{"compound": "ScZr4N", "space_group": "C2/c", "method": "r2SCAN meta-GGA", "volume [Å3/atom]": 20.4}
{"compound": "Ag₂HgSnSe₄", "space_group": "Pmn2₁, No. 31", "method": "r²SCAN+rVV10", "volume [Å3/atom]": 27.7, "lab value": "volume 27.13 Å³/atom (diffraction)"}
{"compound": "AlSb", "space_group": "F4̄3m, No. 216", "method": "r2SCAN meta-GGA", "density [g/cm³]": 4.19, "crystal binding energy relative to isolated atoms [eV atom⁻¹]": 3.34, "lab value": "density 4.26 g/cm³ (cubic, 298 K), cohesive energy 3.6 eV per atom"}
{"compound": "Ag₂SiO₃", "space_group": "P2₁2₁2₁, No. 19", "method": "G0W0 with spin-orbit coupling", "computed band-gap energy [eV]": 2.48}